DFT results

SnSiC2 [Pmm2]
functional: r2SCAN+rVV10
a-axis lattice constant: 2.616 Å
b-axis lattice constant: 3.090 Å
lattice parameter c: 7.497 Å
ρ: 4.681 g/cm^3
average nearest-neighbor distance: 1.840 Å

BaNiSn3 [I4mm]
functional: PBEsol+DMFT
highest long-lived on-site d-electron moment in the paramagnetic (PM) phase: 0.048 Bohr magnetons
maximum equal-time d-shell moment: 0.943 Bohr magnetons
quasi-particle mass in units of the bare band mass: 1.098

delafossite ScCuO2 [R-3m, #166], +1.5% (0001) biaxial strain
functional: rigid-ion Morse (force field)
average volume per atom: 13.0 Å³/atom
measured: unstrained ScCuO2 (R-3m): volume 12.75 Å³/atom (diffraction)

CdSiO3 [Pmma]
functional: RPA@r2SCAN
formation energy per atom: -2.19 eV per atom
measured: CdSiO3 (phase not stated): formation enthalpy -284.5 kcal/mol (298 K)

Ti2CrN3 [I4/mmm, #139]
functional: LAK
formation energy per atom: -1.45 eV per atom

NiGe [C2/m, #12], +1.5% (001) biaxial strain
functional: DFT (PBEsol)
theoretical VBM–CBM gap: 0.00 eV

Ca2MnO4 [I4/mmm, #139]
functional: DFT-LDA
remark: not the ground state
density of states N(E) averaged over approximately E_F ± 0.2 eV: 0.251 states/eV per atom
spin polarization near the Fermi level: 92.09 %
maximum local spin moment: 2.504 Bohr magnetons
measured: ordered moment 2 μB (tetragonal, for Mn, 4.2 K)

PdAuSn4 [P4/mmm, #123]
functional: DFT-LDA
formation energy per atom: -0.23 eV per atom